With G₀W₀@r²SCAN, we obtain for RbSc(SeO3)2 (P63mc) (geometry optimized with r2SCAN) a calculated least direct gap of 7.38 eV. In the lab, RbSc(SeO3)2 (P63mc) shows an optical gap of 4.9 eV (298 K, UV-vis diffuse reflectance).

With CAM-B3LYP, we obtain for rock-salt RbBr (Fm-3m) (on the r2SCAN+rVV10 structure) a calculated least direct gap of 8.28 eV. Experiment gives it a band gap of 7.4 eV (rocksalt).

Calculations on Eu2O2(SO4) (C2/c) with r²SCANh yield a calculated least direct gap of 1.73 eV.

Calculations on Ba3ThSe7 (Imm2) with LAK yield a calculated least direct gap of 1.53 eV.

With HSEsol, we obtain for NbS2Cl2 (C2/m) a calculated least direct gap of 2.52 eV.

Calculations on Nd4InSbS9 (P43212) with r²SCAN+D4 (remark: 4f levels left out) yield a calculated least direct gap of 2.58 eV.

Calculations on Fe2B2O5 (P-1) with HSE06+D3 (remark: D3 may have made this false) yield a calculated least direct gap of 3.59 eV. Experiment gives it a band gap of 3.6 eV (absorption edge from diffuse reflectance).

With vdW-DF2, we obtain for LiOH (P4/nmm) a calculated least direct gap of 3.98 eV.

Calculations on spinel CdCr2S4 (Fd-3m) with DFT-r2SCAN yield a calculated least direct gap of 1.43 eV.

With G₀W₀@r²SCAN, we obtain for triclinic RuP4 (geometry optimized with r2SCAN) a calculated least direct gap of 1.83 eV. In experiments on it, the band gap is 0.64 eV (h, triclinic, powder, 400 to 550 K, thermal gap, twice the resistivity activation energy, resistivity vs temperature).

Calculations on fluorapatite (Ca5(PO4)3F) with B3LYP yield a calculated least direct gap of 7.68 eV.

Calculations on tetragonal spinel LiZnNbO4 with HSE06+D3 yield a calculated least direct gap of 4.84 eV.

Calculations on LiAlO2 (P41212) with B3LYP yield a calculated least direct gap of 6.91 eV.

Calculations on 1T-ZrSe2 (lattice parameters and atomic positions from r2SCAN+rVV10) with HISS yield a calculated least direct gap of 2.19 eV. Experimentally, it has a smallest direct gap of 1.61 eV.

With DD-r²SCANH with spin-orbit coupling, we obtain for ThOSe (P4/nmm) (geometry optimized with r2SCAN) a calculated least direct gap of 1.72 eV. Measurements on it find a band gap of 1.65 eV (single crystal, single-crystal optical absorption).

Calculations on Ba4Ga4SnSe12 (P-421c) (lattice parameters and atomic positions from r2SCAN+rVV10) with PBE0 yield a calculated least direct gap of 3.10 eV. When it is measured, the band gap is 2.16 eV (tetragonal).

With rVV10, we obtain for Cs2AgF4 (Cmce) a calculated least direct gap of 0.38 eV.

Calculations on LiMgVO4 (Cmcm) with r²SCANh yield a calculated least direct gap of 4.94 eV. In experiments on it, the band gap is 3.43 eV (powder, UV-Vis diffuse reflectance).

Calculations on orthorhombic Ru2Si3 with HSE06+D3 yield a calculated least direct gap of 1.12 eV. Experimentally, it has a band gap of 1.08 eV (orthorhombic, resistivity vs temperature).

Calculations on RbTbSe2 (R-3m) (on the r2SCAN+rVV10 structure) with DD-r²SCANH (remark: 4f levels left out) yield a calculated least direct gap of 4.15 eV.

Calculations on LaCuOTe (P4/nmm) (geometry optimized with r2SCAN) with PBE0 yield a calculated least direct gap of 2.87 eV. In the lab, it shows a band gap of 2.4 eV (powder, optical measurement).

Calculations on BaV2O5(SeO3) (Pnma) (on the r2SCAN structure) with an optimally tuned hybrid with spin-orbit coupling yield a calculated least direct gap of 4.14 eV. Measurements on it find a band gap of 2.13 eV (powder, UV-vis diffuse reflectance).

Calculations on SmBiW2O9 (Pnma) (on the r2SCAN structure) with r²SCANh (remark: 4f levels left out) yield a calculated least direct gap of 4.41 eV.

With BEEF-vdW, we obtain for CuAs2O4 (P42/mbc) a calculated least direct gap of 1.15 eV.

Calculations on Cs3Sb2I9 (P-3m1) with DFT-r2SCAN yield a calculated least direct gap of 1.65 eV.

With HISS, we obtain for γ-CuBr (F-43m) (on the r2SCAN structure) a calculated least direct gap of 2.82 eV. In the lab, it shows a band gap of 3.07 eV (1.6 K).

Calculations on MgO (Fm-3m) (on the r2SCAN structure) with QSGW yield a calculated least direct gap of 9.64 eV. In experiments on MgO (Fm-3m), the band gap is 7.83 eV (rock salt).

With HISS, we obtain for cubic SrF2 (Fm-3m) (geometry optimized with r2SCAN) a calculated least direct gap of 10.25 eV.

With B3LYP, we obtain for KSb5S8 (Pc) (lattice parameters and atomic positions from r2SCAN+rVV10) (remark: it relaxed far from the starting structure) a calculated least direct gap of 2.66 eV. In experiments on it, the optical gap is 1.82 eV (crystalline).

With r²SCANh, we obtain for YCl3 (C2/m) a calculated least direct gap of 6.19 eV.

With PBE+U, we obtain for inverse spinel Fe3O4 a calculated least direct gap of 0.68 eV.

With LAK, we obtain for B20 OsSi (geometry optimized with r2SCAN) a calculated least direct gap of 0.80 eV. In the lab, it shows a band gap of 0.34 eV (cubic).